skutterudite Fe₄CeP₁₂ by PBE+U -> isotropic shear modulus 130 GPa, aggregate Young's modulus 304 GPa, Poisson coefficient ν in the isotropic approximation 0.172, elastic stiffness c11 339 GPa, elastic stiffness c12 62.1 GPa, elastic stiffness c13 62.1 GPa
beta-HfB₂O₅ by DFT-r2SCAN -> isotropic shear modulus 149 GPa, aggregate Young's modulus 371 GPa, elastic stiffness c11 425 GPa, elastic stiffness c12 148 GPa, elastic stiffness c13 112 GPa, elastic stiffness c33 464 GPa
monoclinic B₄C (boron carbide) (Cm) by MS2 -> isotropic shear modulus 215 GPa, aggregate Young's modulus 502 GPa, Poisson coefficient ν in the isotropic approximation 0.168 [observed: B4C (R-3m): shear modulus = 188 GPa (ceramic, hot pressed, 21.7 wt% C), Young's modulus = 450 GPa; B4C (phase not stated): Poisson's ratio = 0.17 (ceramic, hot-pressed, minor free carbon phase, pulse-echo ultrasound)]
chalcopyrite CdSnAs2 (I-42d) by r2SCANh -> isotropic shear modulus 27.0 GPa, aggregate Young's modulus 70.1 GPa, Poisson coefficient ν in the isotropic approximation 0.296, elastic stiffness c11 81.2 GPa, elastic stiffness c12 44.9 GPa, elastic stiffness c13 46.0 GPa [observed: Young's modulus = 75 GPa]
calcite CaCO3 (R-3c) by vdW-DF2 -> isotropic shear modulus 33.4 GPa, aggregate Young's modulus 87.7 GPa, Poisson coefficient ν in the isotropic approximation 0.311, elastic stiffness c11 153 GPa, elastic stiffness c12 58.5 GPa, elastic stiffness c13 54.8 GPa [observed: shear modulus = 31.81 GPa (calcite, 298 K, Hill average from measured single-crystal stiffnesses, ultrasonic pulse), Young's modulus = 88.3 GPa (polycrystal, 298 K, pressed powder compact, extrapolated to zero porosity, four-point beam flexure), Poisson's ratio = 0.31 (calcite, isotropic average), C11 = 144 GPa (calcite), C12 = 53.9 GPa (calcite), C13 = 53.5 GPa (calcite)]
huanzalaite (magnesium tungstate) by r2SCAN0 -> isotropic shear modulus 72.4 GPa, aggregate Young's modulus 188 GPa, Poisson coefficient ν in the isotropic approximation 0.301, elastic stiffness c11 247 GPa, elastic stiffness c12 106 GPa, elastic stiffness c13 109 GPa
chalcopyrite-type zinc silicon phosphide by rev-vdW-DF2 -> isotropic shear modulus 54.2 GPa, aggregate Young's modulus 135 GPa, Poisson coefficient ν in the isotropic approximation 0.242, elastic stiffness c11 137 GPa, elastic stiffness c12 59.3 GPa, elastic stiffness c13 63.8 GPa
monazite lanthanum phosphate by revPBE -> isotropic shear modulus 41.4 GPa, aggregate Young's modulus 108 GPa, Poisson coefficient ν in the isotropic approximation 0.301, elastic stiffness c11 207 GPa, elastic stiffness c12 67.8 GPa, elastic stiffness c13 66.8 GPa [observed: shear modulus = 51 GPa (polycrystal), Young's modulus = 133 GPa (polycrystal), Poisson's ratio = 0.28 (monazite)]
hafnium tin carbide MAX phase by AM05 -> isotropic shear modulus 95.1 GPa, aggregate Young's modulus 236 GPa, Poisson coefficient ν in the isotropic approximation 0.240, elastic stiffness c11 263 GPa, elastic stiffness c12 68.4 GPa, elastic stiffness c13 110 GPa [observed: Young's modulus = 237 GPa (211 MAX phase)]
schreibersite (triiron phosphide) by r2SCAN+rVV10 -> isotropic shear modulus 76.0 GPa, aggregate Young's modulus 200 GPa, Poisson coefficient ν in the isotropic approximation 0.315, elastic stiffness c11 246 GPa, elastic stiffness c12 177 GPa, elastic stiffness c13 119 GPa
hauerite (manganese disulfide) (Pa-3) by vdW-DF2 -> isotropic shear modulus 31.1 GPa, aggregate Young's modulus 77.8 GPa, Poisson coefficient ν in the isotropic approximation 0.250, elastic stiffness c11 90.1 GPa, elastic stiffness c12 32.7 GPa, elastic stiffness c13 32.7 GPa
AlB2-type ScB2 (P6/mmm) by revPBE -> isotropic shear modulus 190 GPa, aggregate Young's modulus 424 GPa, Poisson coefficient ν in the isotropic approximation 0.117, elastic stiffness c11 483 GPa, elastic stiffness c12 46.7 GPa, elastic stiffness c13 62.5 GPa [observed: Young's modulus = 480 GPa (experiment quoted from Levchenko et al.)]